First-principles data

Ga3AlP4 (I-42m) by DFT (PBEsol) → volume 20.2 Å3/atom
In3Ga3S3Te2Se, nanosheet by DFT-LDA (remark: doubtful: it includes the strain energy of another functional's geometry) → formation energy per atom -0.46 eV/atom
LiMg6MnO8 (P4/mmm), neutral O-site vacancy (next to 4 Mg and 2 Mn), calculated in a cell of 32 atoms by revPBE → density of electronic states g(E) within roughly 0.4 eV on either side of the Fermi level 0.038 states/eV per atom, spin polarization P close to the Fermi level 38.54 %, total spin magnetic moment of the cell 8 Bohr magnetons, maximum local spin moment 3.742 Bohr magnetons
CaI2 (Pnnm), (001) surface, 11.4 Å film by r2SCAN meta-GGA → calculated minimum vertical band gap 4.010 eV
ordered Ga0.6Al0.4Sb (I-4m2), Bi replacing Sb (next to 4 Al), with 4% bismuth by DFT (PBE) → lattice parameter a 4.402 Å, unit-cell edge length c 31.15 Å, average bond length at the dopant site (4 nearest neighbors) 2.755 Å, volumetric strain based on volume per atom 0.229 %
hexagonal InGaO3 (P63/mmc), neutral Ga-on-In antisite, 30-atom cell by DFT (PBEsol) → average outward displacement of the defect's nearest neighbors -0.132 Å, max. displacement of host atoms 0.133 Å
Ti4Si3Ge (Fmmm), Sc substituting for Ti (site 2 of 2), 1 in 16 by DFT (PBEsol) → energy of substitution 0.17 eV
L21 Co2MnSi, (110) surface, 5.9 Å slab by r2SCAN meta-GGA → density of electronic states g(E) within roughly 0.2 eV on either side of the Fermi level 0.526 states/eV per atom, spin polarization P close to the Fermi level 17.54 %, maximum local spin moment 3.598 Bohr magnetons
In3NP2 (P3m1), (11-20) surface, 7.9 Å slab by HSE06 hybrid DFT → E_vac − E_CBM 4.26 eV
WMoSe4 (Pmma), sheet, 1 layer by HSE06@PBE → E_vac − E_CBM 3.27 eV
caesium hexachlorogermanate (Cs2GeCl6) (Fm-3m), (111) surface, 17.7 Å slab by HSE06 hybrid DFT → calculated energy band gap 3.63 eV
SnPtS2Se2 (P2/m), nanosheet, layer count 2 by r2SCAN+D3(BJ) → VBM depth below vacuum 6.12 eV
CsRb6Na5O12 (Pmm2) by r2SCAN meta-GGA → directionally averaged hole effective mass (harmonic mean) 4.445 m0
alpha-thorium disilicide, neutral Th-site vacancy, calculated in a cell of 30 atoms by r2SCAN meta-GGA → density of electronic states g(E) within roughly 0.4 eV on either side of the Fermi level 0.609 states/eV per atom
GaBi, (110) film, about 11 Å thick, with Sb for the outermost Bi by DFT (PBEsol) → workfunction 4.34 eV
ordered Sn0.25Si0.75 (P3m1), (11-20) surface, hydrogen-terminated film, 6.1 Å thick by DFT (PBE) → calculated minimum vertical band gap 2.390 eV
SnGeSb4Te8 (C2/m), nanosheet, thickness 1 layer by HSE06@PBE → calculated minimum vertical band gap 1.016 eV
gallium(III) antimonide (GaSb) (I-4m2), (100) surface, 21.8 Å slab by DFT-LDA → calculated energy band gap 0.00 eV; vs expt.: bulk GaSb (F-43m): band gap = 0.8 eV (80 K, optical absorption edge)
TiTaSi4 (Amm2), (010) surface, 3.5 Å slab by PET-OMat-S (machine-learned potential) → γ_surf 1.94 J/m2
gallium monophosphide (GaP), Sb replacing P, 1 out of 27 by DFT (PBE) → calculated widest gap in the density of states around EF 1.332 eV, calculated energy gap between occupied and unoccupied states 1.332 eV; vs expt.: GaP (F-43m): band gap = 2.24 eV (p-type)
elemental lead (Pb) (Im-3m) by r2SCAN meta-GGA → lattice parameter a 3.966 Å, density ρ 11.03 g cm⁻³, mean nearest-neighbour (NN) spacing 3.435 Å, mean bond length at the Pb site for 8-fold coordination 3.435 Å; vs expt.: Pb (Fm-3m): density = 11.35 g/cm³ (rolled)
ordered In0.25Ga0.75Se (P3m1), neutral In self-interstitial, pure-element reservoirs, 32-atom supercell by PBE+D3(BJ) → formation enthalpy 1.96 eV
Al4SbAs3 (P-43m) by r2SCAN meta-GGA → directionally averaged hole effective mass (harmonic mean) 0.238 m0, shear modulus (VRH average) 41.21 GPa, polycrystalline Young's modulus (Hill) 103.3 GPa, frequency of the highest optical mode at Γ in the computed cell 393.4 cm-1, mixing enthalpy with respect to F-43m AlAs and F-43m AlSb 32.54 meV per atom
GaAl4PSb4 (R3m), Ge replacing Al (site 2 of 4), 1 out of 16 by DFT (PBEsol) (remark: doubtful: the moment doesn't fit the electron count, so bands are partly filled on this k-mesh) → calculated energy gap between occupied and unoccupied states 0.000 eV
ordered Hf0.5Ti0.5N (P4/mmm), P replacing N (next to 2 Hf and 4 Ti), with 6.25% phosphorus by DFT (PBEsol) → density of electronic states g(E) within roughly 0.4 eV on either side of the Fermi level 0.392 states/eV per atom
wurtzite CdTe (P63mc), (10-10) surface, 11.9 Å film by DFT (PBEsol) → mean nearest-neighbour (NN) spacing 2.757 Å, separation of the film's two opposite outermost atomic planes 9.778 Å, shortest nearest-neighbor distance 2.692 Å
β-carborundum by r2SCAN meta-GGA → frequency of the highest optical mode at Γ in the computed cell 832.9 cm-1
ScGeSbTe4 (R3m) by rev-vdW-DF2 → density of electronic states g(E) within roughly 0.4 eV on either side of the Fermi level 0.127 states/eV per atom
Nd2AlGaO6 (R-3) by DFT (PBEsol) → volume 10.9 Å3/atom
AlBSb2 (R3m), neutral Al antisite on the B site, pure-element reservoirs, 28-atom supercell by r2SCAN meta-GGA → formation enthalpy -1.84 eV
Ta2MoCo (Fm-3m), (110) surface, 8.9 Å slab by DFT (PBE) → net magnetization 0.12 Bohr magnetons per atom
Zn2GaAl3O8 (R-3m), neutral Ga-on-Zn antisite, 28-atom cell by DFT (PBEsol) → average outward displacement of the defect's nearest neighbors -0.011 Å, max. displacement of host atoms 0.029 Å